DFT results

| Formula | Symmetry | Case | Method | Theoretical band-gap energy [eV] | expt. |
|---|---|---|---|---|---|
| 2H-stannic sulfide | - | - | GW (G₀W₀@PBE) | 1.97 | band gap = 2.48 eV (2H polytype, hexagonal layered, single crystal, 0 K, FTIR optical absorption) |
| rock salt lead monosulfide(001) surface | Fm3̄m | 5.9 Å slab | HSE | 2.17 | bulk PbS (NaCl type, Fm-3m): band gap = 0.42 eV |
| Ga₃AlAs₄(112̄0) surface | P3m1 | 8.0 Å slab | HSE06@PBE | 2.09 | Ga0.75Al0.25As (alloy, F-43m): band gap = 1.81 eV (film, 300 K, direct, reflectivity) |
| Bi₂BrCl₅ | - | free-standing 2D crystal | LAK | 3.83 | - |
| WMoC | I4̄m2 | - | r²SCAN | 0.00 | - |
| B1 sodium hydride(110) surface | - | 3.4 Å slab | PBE0@PBE | 4.51 | - |
| orthorhombic NiGe | Pnma | (100) surface, 5.4 Å film | revPBE | 0.00 | - |
| 2H-MoTe2 | P63/mmc | sheet, 1 layer | rev-vdW-DF2 | 1.10 | MoTe2 (P63/mmc): optical gap = 1.1 eV (nanostructure, 1 layer, absorption spectrum) |